DFT results

HSE12 gives Ga3Al2N4P (R3m) (+0.5% biaxial strain in the (10-10) plane) a volume of 12 Å³ per atom.

GFN1-xTB (tight binding) predicts that 2H-SiC (P63mc) (+1.2% [1-100] uniaxial strain) has a volume of 11 Å³ per atom. As measured, unstrained SiC (P63mc) has a volume of 10.34 Å³/atom (diffraction).

GFN1-xTB (tight binding) predicts that wurtzite AlP (P63mc) ((0001)-plane biaxial strain: +2%, cell clamped out of plane) has an energy relative to the unstrained cell of 8.581 meV/atom and a mean in-plane stress, positive in tension of 3.042 GPa.

r2SCAN gives RaBaSe2 (Pmmm) ((3,3) superlattice) a hole mass (harmonic mean over directions) of 0.531 m_e.